{"compound": "InPd2Y", "space_group": "Fm-3m, No. 225", "method": "r²SCAN, from the optical spectrum", "conduction-electron plasma energy [eV]": 5.91}
{"compound": "BaO5PdY2", "space_group": "P4/mbm, No. 127", "method": "DFT (r2SCAN)", "fraction of the phonon thermal conductivity carried by interband tunneling at 300 K (r2SCAN BTE) [%]": 16, "r2SCAN anisotropy ratio (max/min) of the lattice thermal conductivity κL at 300 K": 1.3, "smallest principal value of the lattice thermal conductivity tensor at 300 K calculated with the r²SCAN functional [W/(m K)]": 2.88, "mean phonon Γ/ω (r2SCAN, 300 K) [%]": 3.2, "phonon thermal conductivity κph in the direction where it is highest, from the Boltzmann equation with r2SCAN at 300 K [W/(m K)]": 3.87, "phonon mean free path at 50% cumulative lattice thermal conductivity at 300 K (BTE, r2SCAN) [nm]": 9.1}
{"compound": "PSY2", "space_group": "R-3m, No. 166", "method": "DFT (r2SCAN)", "electrical resistivity of a square nanowire 8 nm wide at 300 K (r2SCAN) [μΩ cm]": 34.7}
{"compound": "BaIn4P", "space_group": "Cmcm, No. 63", "method": "r²SCAN, for the best-conducting or the mean polarisation", "lowest plasmon energy for the electric field along the most conductive direction or averaged over directions [eV]": 10.94}
{"compound": "CaCd2P2", "space_group": "P-3m1, No. 164", "measured": "volume 22.28 Å³/atom (diffraction)", "method": "r²SCAN+rVV10", "cell volume per atom [A^3/atom]": 22.1}
{"compound": "PbZrCl2", "space_group": "P-3m1", "method": "r²SCAN+rVV10, from the optical spectrum", "conduction-electron plasma energy [eV]": 3.67}
{"compound": "InPt2Sb", "space_group": "P-6m2, No. 187", "method": "DFT (r2SCAN)", "heat of formation [eV/atom]": -0.57}
{"compound": "SrZn2", "space_group": "P6/mmm", "method": "linear response in PBEsol", "λ": 0.54}
{"compound": "ISr2Zn2", "space_group": "R-3m, No. 166", "method": "r²SCAN+rVV10", "heat of formation [eV/atom]": -0.80}
{"compound": "SrAl6Si4", "space_group": "R-3c", "system": "wavelength: 350, thickness: 10", "method": "PBEsol, from the optical spectrum", "conduction-electron plasma energy [eV]": 4.56}
{"compound": "IPdTe", "space_group": "P4_2/mmc, No. 131", "method": "r²SCAN+rVV10, for the best-conducting or the mean polarisation", "lowest plasmon energy for the electric field along the most conductive direction or averaged over directions [eV]": 3.64}
{"compound": "CuSr", "space_group": "P6_3/mmc, No. 194", "method": "DFT (PBEsol)", "mass density [g/cm³]": 4.20, "total density of states (TDOS) at EF [per eV per atom]": 0.58}